DFT results

Formula  Space group  System  Functional  Remark  Average volume per atom [Å^3/atom]  lab value
LaNi2AsN  Cmcm, orthorhombic  -  SOGGA11  doubtful: the cell isn't fully relaxed  15.0  -
IrAgIn2  Pmmm, orthorhombic  -  PET-MAD-S 1.6 (machine-learned potential)  doubtful: it relaxed to a cell whose proportions differ from the given one's by over 8%  18.2  -
TlNbOBr4  C2, monoclinic  2 GPa  rVV10  -  25.6  -
L10 TaIr  -  -  SevenNet-l3i5 (machine-learned potential)  -  16.2  TaIr (Pmma): volume 15.47 Å³/atom (diffraction)
L12 CrNi3  -  uniaxial strain ε = -2% along [001]  MS-PBEl  -  10.9  -
Zr3S2Se4  P-3m1, trigonal  +2% (0001) biaxial strain  PET-MAD-S 1.6+D3(BJ) (machine-learned potential)  -  25.2  -
ordered Ca2LaAl0.5In0.5O  I4/mmm, tetragonal  -  DFT-r2SCAN  -  23.9  -
Cd2OS  P3m1, trigonal  1 GPa  DFT (LDA)  -  19.3  -